Calculated properties

We ran PBE on sinoite (disilicon dinitride oxide) and found that its atomic volume is 12.2 Å³ per atom. In experiments on it, the volume is 11.81 Å³/atom (diffraction).
We ran r²SCAN on Ag3Se2 in P-421m, No. 113 (at the lattice parameters of Cu3Se2) and found that its average nearest-neighbor distance is 2.425 Å and its mean radius of the first coordination shell around the silver site is 2.547 Å.
We ran PBEsol+D3 on β-indium(II) selenide (remark: without LO-TO splitting) and found that its highest phonon wavenumber at q = 0 (without LO–TO splitting) is 231 cm⁻¹. As measured, it has a highest zone-centre phonon of 227 cm⁻¹ (micro-Raman at room temperature).
When GeSiO4 in P-421m, No. 113 (at p = 2.5 GPa) is calculated with r²SCAN, the length of lattice vector a is 4.279 Å, the lattice parameter c is 5.552 Å, the density ρ is 5.380 g/cm3, the average nearest-neighbor distance is 1.787 Å and the mean bond length between the Ge site and its 6 nearest neighbours is 1.872 Å.
When manganese(II) chromite in I41md, No. 109 ((100) in-plane biaxial strain of +3%) is calculated with rigid-ion Morse (force field) (remark: doubtful), the total energy per atom referenced to zero strain is 16.93 meV per atom and the average in-plane normal stress (+ tensile, − compressive) is 8.200 GPa.
When CsMnMo2O8 in P-1, No. 2 is calculated with PBE+U, the length of lattice vector a is 5.648 Å, the b lattice parameter is 5.734 Å and the lattice parameter c is 8.526 Å.
When HgZnTe2 in P3m1, No. 156 is calculated with PBEsol, the length of lattice vector a is 4.435 Å, the lattice parameter c is 7.326 Å, the density ρ is 6.936 g/cm3 and the average nearest-neighbor distance is 2.685 Å.
When La2Mn3Ir3Ge4 in P2/m, No. 10 (under biaxial strain of +1.5% in the (001) plane, other dimensions fixed) is calculated with PBEsol, the density of states N(E) averaged over approximately E_F ± 0.4 eV is 0.660 states/eV per atom, the DOS spin polarization near E_F is -40.11 %, the largest on-site spin moment is 2.618 μB and the average in-plane normal stress (+ tensile, − compressive) is 4.737 GPa.
When WMoN2 in P63/mmc, No. 194 (under biaxial strain of +3% in the (0001) plane, other dimensions fixed) is calculated with PET-MAD-S 1.6 (machine-learned potential), the total energy per atom referenced to zero strain is 37.19 meV per atom and the average in-plane normal stress (+ tensile, − compressive) is 18.54 GPa.
We ran vdW-DF-cx on 2H-MoTe2 in P63/mmc (+3.6% uniaxial strain along [1-100], other dimensions held) (remark: doubtful) and found that its electron effective mass is 0.57 mₑ.
When YReRh2Si2 in Cmmm, No. 65 is calculated with PET-OMat-S (machine-learned potential), the atomic volume is 16.5 Å³ per atom.
We ran r²SCAN on Ir4Cd in R-3m, No. 166 ((0001) in-plane biaxial strain of +0.75%) and found that its density of states N(E) averaged over approximately E_F ± 0.2 eV is 0.891 states/eV per atom, its total energy per atom referenced to zero strain is 3.160 meV per atom and its average in-plane normal stress (+ tensile, − compressive) is 4.409 GPa.
When Hf5S3Se7 in Cm, No. 8 is calculated with rev-vdW-DF2, the E_f is -1.54 eV/atom.
When NaCdP in P63mc, No. 186 is calculated with LDA, the elastic modulus C44 is 6.88 GPa and the Poisson's ratio from the Hill-averaged bulk and shear moduli is 0.288.
When Lu2Sn2O7 in Fd-3m is calculated with PBEsol, the atomic volume is 12.4 Å³ per atom.
When CoNiGe4 in R-3m, No. 166 is calculated with PET-OMat-S (machine-learned potential), the bulk modulus B_0 is 123 GPa.